CsRb2As (Fm-3m, cubic) / LDA+SOC (remark: doubtful: it includes the strain energy of another functional's geometry) / ΔHf -0.33 eV/atom
Sc6Bi2SbS3 (C2/m, monoclinic) / AM05 / volume per atom 21.1 Å3/atom
HfNbC2 (P-6m2, hexagonal) / HSE06 / density of electronic states g(E) within roughly 0.2 eV on either side of the Fermi level 0.221 states/eV per atom / average Fermi velocity 7.328 10⁵ m/s
Sr2Ca4TeSe5 (C2), +3.38% shear strain between [100] and [010] / HSE06 / wavenumber of the lowest-lying optical phonon at the Brillouin zone centre (negative if imaginary) 81.65 cm-1
CsNa2LaCl6 (R3) / PBEsol / incompressibility 15 GPa
La2NiZn (Amm2, orthorhombic) / HSE06 / wavenumber of the lowest-lying optical phonon at the Brillouin zone centre (negative if imaginary) 39.83 cm-1
Au2CdHfSe2Te2 (Fmm2, orthorhombic) / r2SCAN+D3(BJ) / calculated bandgap energy 0.60 eV
AlBP2 (R3m, rhombohedral), +1.2% shear strain between [1-100] and [0001] / PBEsol on HSE06 bands with spin–orbit coupling (remark: doubtful) / spherically averaged electron mobility μn (300 K) 666.5 cm² V⁻¹ s⁻¹ / hole mobility at 300 K averaged over x, y and z 305.8 cm² V⁻¹ s⁻¹
In2Al5As4P3 (R3m) / PET-OMAD-S (machine-learned potential) / volume per atom 23.2 Å3/atom
MgCd2S2Se (Imm2, orthorhombic) / MS-PBEl / calculated bandgap energy 1.82 eV
Ti3Mo (Immm) / r²SCAN / volume per atom 16.6 Å3/atom
SnHgS2 (P3m1) / r²SCAN (remark: doubtful: the gap is so narrow that the bands may be inverted) / CBM effective mass 0.49 m₀
InGa2Al2As5 (I-4m2, tetragonal), +3% uniaxial strain along [110], other dimensions held / HSE06 / calculated direct gap Eg,dir 1.177 eV / total energy per atom referenced to zero strain 7.191 meV per atom / uniaxial stress (tension positive) 3.168 GPa
FeB (Cmcm, orthorhombic), +1.2% biaxial strain in the (001) plane / WC / calculated bandgap energy 0.00 eV [lab value: unstrained FeB (Pnma): band gap 0 eV (a metal, no gap)]
RuSi (Cmcm, orthorhombic) / r2SCAN-L / calculated bandgap energy 0.00 eV [lab value: RuSi (P213): band gap 0.26 eV (electrical transport)]
YLiSSe (Cmm2, orthorhombic) / MACE-MPA-0 (machine-learned potential) / wavenumber of the lowest-lying optical phonon at the Brillouin zone centre (negative if imaginary) 32.40 cm-1